| Formula | Space group | System | Theory | Remark | Result | experiment |
|---|---|---|---|---|---|---|
| rhombohedral scandium gallium oxide ScGaO3 | R3c, #161 | - | DFT (PBE) | - | lowest optical phonon at the zone centre (negative if imaginary) 158.6 cm⁻¹ | - |
| Ni3In2PBr | R3m | -1% biaxial strain in the (0001) plane | DFT (PBEsol) | - | strain normal to the (0001) plane 0.749 % | - |
| vacancy-ordered double perovskite Cs2SnCl6 | - | - | r2SCANh | - | calculated smallest direct gap 3.965 eV | optical gap = 4.89 eV (powder, diffuse reflectance) |
| GaScB2N4 | Cm | - | PBE0 | - | calculated smallest direct gap 4.240 eV | - |
| hexagonal cesium vanadium iodide CsVI3 | P63/mmc, #194 | spins ferromagnetic | rSCAN | doubtful: it includes the strain energy of another functional's geometry | formation energy -1.36 eV per atom | - |
| HfMoCSi | R3m | - | DFT (PBEsol) | - | density of states within about 0.2 eV of the Fermi level 0.442 states/eV per atom; mean Fermi velocity 3.596 10⁵ m/s | - |
| rock-salt ZnO | Fm-3m | - | DFT (PBEsol) | - | volume 9.7 Å³ per atom | ZnO (P63mc): volume = 11.90 Å³/atom (293 K, diffraction) |
| monoclinic LuScSi2O7 | C2, #5 | - | DFT (PBE) | - | hole mass (harmonic mean over directions) 3.086 m_e | - |
| SiO2 | P6222 | +2% uniaxial strain along [0001] | r2SCAN meta-GGA | doubtful | hole mass (harmonic mean over directions) 2.328 m_e | - |
| vacancy-ordered double perovskite K2TiCl6 | Fm-3m, #225 | -0.8% uniaxial strain along [110] | PET-OMAD-S (machine-learned potential) | - | energy relative to the unstrained cell 0.106 meV/atom; uniaxial stress, positive in tension -0.177 GPa | - |
| trigonal AlPO4 | P3121, #152 | at 15 GPa | DFT (PBEsol) | - | volume 10.0 Å³ per atom | AlPO4 (P-43n) at ambient pressure: volume = 20.21 Å³/atom (20 K, diffraction) |
| cubic Au | Fm-3m, #225 | - | DFT (PBEsol) | doubtful | bulk modulus 178 GPa | bulk modulus = 169 GPa (polycrystal, hard-drawn) |
| ZrHf3S4Se4 | P3m1 | - | rev-vdW-DF2 | - | density 6.231 g/cm³; mean distance to the nearest neighbour 2.602 Å; lattice constant a 3.682 Å; lattice constant c 24.31 Å; mean distance from the Hf site to its 6 nearest neighbours 2.592 Å | - |
| orthorhombic PdSe2 | Pbca | - | r2SCAN+rVV10 | - | density of states within about 0.4 eV of the Fermi level 0.545 states/eV per atom | - |
| hexagonal Cd3B2Pb3C2 | P-6m2, #187 | - | DFT (PBE) | - | density 8.324 g/cm³; mean distance to the nearest neighbour 2.430 Å; lattice constant a 3.973 Å; lattice constant c 14.66 Å; mean distance from the Pb site to its first shell of neighbours 2.501 Å | - |
| monoclinic GeSi8C3 | Cm, #8 | +1% uniaxial strain along [001] | DFT (PBE) | - | longest distance from C to its first shell of neighbours 2.008 Å | - |
| orthorhombic nickel silicide NiSi | Pmmn, #59 | +1.2% biaxial strain in the (100) plane | SCAN | - | density of states within about 0.2 eV of the Fermi level 0.254 states/eV per atom; mean Fermi velocity 6.066 10⁵ m/s | - |
| monoclinic CoNi3GeSi3 | Pm, #6 | - | DFT (PBE) | doubtful: it includes the strain energy of another functional's geometry | formation energy -0.44 eV per atom | - |
| anatase-type ZrO2 | I41/amd, #141 | -2% biaxial strain in the (110) plane | DFT (PBE) | - | calculated band gap 3.87 eV | ZrO2 (phase not stated): band gap = 5.8 eV (gate oxide) |
| monoclinic SnGeSe2 | P21/m, #11 | - | SCAN | doubtful | mean electron effective mass 0.22 electron masses | - |
| monoclinic Cd2SiMoO7 | Cm, #8 | - | MACE-MPA-0 (machine-learned potential) | - | bulk modulus 87 GPa | - |
| tetragonal iron nickel germanide FeNi2Ge | P4/mmm, #123 | +2% biaxial strain in the (001) plane | DFT (PBE) | not the ground state | net magnetic moment 0.62 μB per atom | - |
| tetragonal Bi2O2Se | I4/mmm, #139 | - | HSE06 hybrid DFT | - | calculated band gap 1.16 eV | - |
| β-Ni3Sb | Fm-3m | - | PET-OMat-S (machine-learned potential) | without LO-TO splitting | highest zone-center phonon frequency 225 cm⁻¹ | - |